DFT results

formula; space group; case; theory; mean atomic volume [Å3/atom]; observed
K4Cd2CS2; P4/mmm; under 1 GPa; revPBE; 28; -
CaMg2Bi2; P-3m1; -; PBE+D3(BJ); 29; volume 29.76 Å³/atom (diffraction)
CoPd; R-3m; under 3 GPa; MACE-MPA-0 (machine-learned potential); 13; -
InGa2As3; Imm2; +1% biaxial strain parallel to (010); DFT (PBEsol); 25; -
Hg6ZnSeTe6; R3m; +1% uniaxial strain along [0001]; optB88-vdW; 35; -
ordered W0.5Mo0.5S1.25Se0.75; Pm; ε_[100] = +2.4%, uniaxial; GFN1-xTB (tight binding); 18; -
MgZnSn2O6; R3; -; MACE-MPA-0+D3(BJ) (machine-learned potential); 12; -
Ti3TaNb4Ru8; P4mm; under 8 GPa; r2SCAN meta-GGA; 15; -
willemite-II Si3N4; -; -1% biaxial strain parallel to (001); PW91; 10; unstrained Si3N4 (P63/m): volume 10.39 Å³/atom (200 K, diffraction)
hexagonal ZnTe; P63mc; -; DFT (PBEsol); 28; volume 27.59 Å³/atom (diffraction)
eitelite Na2MgC2O6; -; under 5 GPa; DFT (PBE); 10; Na2MgC2O6 (R-3) at ambient pressure: volume 10.54 Å³/atom (diffraction)
RuNiGaAl; P4mm; -; DFT (PBEsol); 13; -
Sc6GaC2Bi; P4/mmm; ε_[001] = +1%, uniaxial; DFT (PBEsol); 18; -
beta-Ge3N4; P63/m; -; DFT (PBEsol); 12; -
GeFe2O4; Fd-3m; ε_[111] = +0.8%, uniaxial; CHGNet 0.3.0 (machine-learned potential); 11; unstrained GeFe2O4 (Fd-3m): volume 10.63 Å³/atom (diffraction)
GeSc2Se2Te2; R-3m; -; rVV10; 28; -
GeSi3; Fmm2; -1% biaxial strain in the (100) plane; GFN1-xTB (tight binding); 23; -
Ge2Si3C3Sn2; R3m; -; DFT-LDA; 16; -
BaPbHf2O6; Amm2; -; DFT (PBEsol); 14; -
bcc V; -; -; MACE-MPA-0 (machine-learned potential); 13; volume 13.72 Å³/atom (diffraction)
MnRuCo2Pt2Ni2; P4/mmm; -3.6% biaxial strain parallel to (001); SevenNet-0 (machine-learned potential); 13; -
Sr2FeI6; Fm-3m; at 2 GPa; DFT-LDA; 30; -
PdNiSi2; P21/m; -; PET-OMat-S (machine-learned potential); 14; -
cubic perovskite CaTiO3; -; under 4 GPa; DFT-LDA; 11; CaTiO3 (Pnma) at ambient pressure: volume 11.18 Å³/atom (diffraction)
BiSb3Te6; R3m; -; MACE-MPA-0+D3(BJ) (machine-learned potential); 32; -
2H-CuScO2; P63/mmc; -; rigid-ion Morse (force field); 13; volume 12.78 Å³/atom (200 K, diffraction)
Hf8C3N3; Cm; Cm configuration, 67% heteroatomic pairs; DFT (PBEsol); 13; -
KF; Fm-3m; -; WC; 19; volume 19.11 Å³/atom (diffraction)
MnVPAs; P3m1; -; DFT (PBEsol); 13; -
MgTlH3; Pm-3m; +1% biaxial strain parallel to (110); DFT (PBE); 13; -
NbWS2Se2; P-6m2; -; GFN1-xTB (tight binding); 17; -
ordered InSe0.75S0.25; P3m1; -; PBE+D3(BJ); 28; -